DFT results

[PET-OMat-S (machine-learned potential)] BaFCl (P4/nmm): frequency of the lowest Γ-point optical mode (negative values denote imaginary frequencies) = 76.87 1/cm
[r²SCAN] Mg2TaCu (I4/mmm): formation enthalpy = 0.29 eV atom⁻¹
[SevenNet-0 (machine-learned potential)] V2CuPd5 (I4/mmm): formation enthalpy = -0.20 eV atom⁻¹
[GGA-PBEsol] 4H-Ge, started as P63/mmc: cell volume per atom = 22.8 Å^3/atom [measured: Ge (Fd-3m): volume = 22.64 Å³/atom (298 K, diffraction)]
[HISS] LaInSe2 (Pmn21): theoretical lowest direct band-gap energy E_dir = 1.937 eV, hole effective mass mh* harmonically averaged over directions = 0.289 mₑ, Hill shear modulus = 32.59 GPa, Young's modulus (Voigt–Reuss–Hill average) = 81.52 GPa, Voigt-Reuss-Hill Poisson ratio ν_VRH = 0.251, isotropic aggregate VP = 3.919 km s⁻¹
[PET-OMat-S (machine-learned potential)] Ta4Nb2Mo3W3 (I4/mmm): polycrystalline transverse sound velocity = 2.072 km s⁻¹, Debye temperature (elastic) = 270.8 K
[SevenNet-0 (machine-learned potential)] Nb2VMo (Fm-3m): cell volume per atom = 16.5 Å^3/atom
[HSE] Mg2Sc2MoWO8 (C2/m), at 5 GPa (remark: not the ground state): theoretical lowest direct band-gap energy E_dir = 1.790 eV, highest spin moment of any atom = 1.643 μB
[HSE] Ag2MgSiTe4 (I-42m): theoretical band gap = 1.43 eV
[PBE0] Ba4Se3Te (I4/mmm): theoretical lowest direct band-gap energy E_dir = 3.315 eV
[MGGAC] NaLaAuSb (F-43m): theoretical lowest direct band-gap energy E_dir = 0.606 eV
[SevenNet-0 (machine-learned potential)] VCu2Pd (I4/mmm): cell volume per atom = 12.9 Å^3/atom